Calculated properties

[HSE06, on the structure from r2SCAN, of the electrons alone, at long wavelengths] AsPO₅ (P2₁2₁2₁): birefringence at the HSE06 level = 0.049, n (HSE06) = 1.720
[r2SCAN+rVV10] Y6Ir5 (Immm), (013) surface: surface energy σ = 1.61 J m-2
[r2SCAN+rVV10] In₄BiSb₃ (P4̄3m): LSPR quality factor −ε′/ε″ (λ = 250 nm) = 0.37
[r2SCAN+U] MnSnF₆ (R3̄): density = 4.13 g/cm^3, decomposition energy ΔEd (compound minus competing phases) = -93 meV per atom; vs measured: density = 3.98 g/cm³ (LiSbF6 type, pycnometry)
[Meep, on r2SCAN+rVV10 with the gap of HSE06] bismuth oxysulfide (I4/mmm): wire-grid PER at 248 nm = 39.8 dB, wire-grid transmission for the passed polarisation at 248 nm = 41 %
[r2SCANh] InGaS₃ (P6₁): calculated band gap = 3.25 eV; vs measured: band gap = 2.73 eV (imaging spectroscopic ellipsometry)
[HSE06] NaV₃O₇ (Pmmn): site magnetic moment (max.) = 0.68 Bohr magnetons, magnetic polarization J = 0.00 T, energy advantage of parallel spin alignment over the best alternative arrangement = -3 meV per magnetic atom
[r2SCAN+DMFT at 600 K with a fixed double counting, paramagnetic] Fe₂TiGa (Fm3̄m), double counting: fixed, kelvin: 600: DMFT bandgap Eg in the PM phase = 0.0 eV